Computed values

MS2 gives IrPt2Ni5Si4 [P3m1] (remark: doubtful: it includes the strain energy of another functional's geometry) a formation energy from the elements of -0.34 eV per atom.
PBEsol gives BaCd3O4 [Pm-3m] (remark: doubtful: it includes the strain energy of another functional's geometry) a formation energy from the elements of -1.22 eV per atom.
PET-OMat-S (machine-learned potential) predicts that TaV2Mn3Sn2 [Amm2] has an aggregate shear-wave velocity VS of 2.475 km s⁻¹ and a Debye temperature from elastic wave velocities of 328.2 K.
HSE06@PBE predicts that a two-dimensional structure of ordered InSe0.5S0.5 [Pm] (number of layers: 2) has an ionization energy of 6.26 eV.
rVV10 predicts that PtOS [P3m1] has a Hill shear modulus of 47.58 GPa, a Young's modulus (Voigt–Reuss–Hill average) of 119.1 GPa, an elastic constant C11 of 247.0 GPa, an elastic constant C12 of 75.49 GPa, an elastic constant C13 of 40.33 GPa and an elastic constant C33 of 67.70 GPa.
PBE+D3(BJ) predicts that SnGeSe4 [C2/m] (remark: doubtful: the gap is so narrow that the bands may be crossed or inverted) has a calculated direct band gap of 0.284 eV.
PET-OMAD-S+D3(BJ) (machine-learned potential) predicts that bismuth sulphide [R-3m] has a V/N of 24.1 Å³/atom. In experiments on Bi2S3 (Pnma), the volume is 25.11 Å³/atom (diffraction).
PET-OMat-S (machine-learned potential) predicts that iron(II) metasilicate [C2/c] has a V/N of 11.8 Å³/atom. Experimentally, FeSiO3 (Pbca) has a volume of 10.94 Å³/atom (diffraction).